ordered Hf₀.₇₅Zr₀.₂₅O₂ [Pmm2] / MACE-MPA-0 (machine-learned potential) / volume 11.4 Å³ per atom
K₃ClBr₂ [P3m1], P3m1 order with 12% unlike pairs / HSE06@PBE / theoretical band gap 5.51 eV
Li2FeO3 [Cmc21], +2% biaxial strain in the (100) plane / DFT-PBEsol / lattice constant a 8.884 Å / lattice constant b 5.711 Å / lattice constant c 5.128 Å / density 3.005 g/cm³ / mean distance to the nearest neighbour 1.824 Å / shortest distance from Li to its first shell of neighbours 1.975 Å
α-quartz-type AlPO₄ / DFT-r2SCAN / volume 12.9 Å³ per atom; vs expt.: volume 12.89 Å³/atom (diffraction)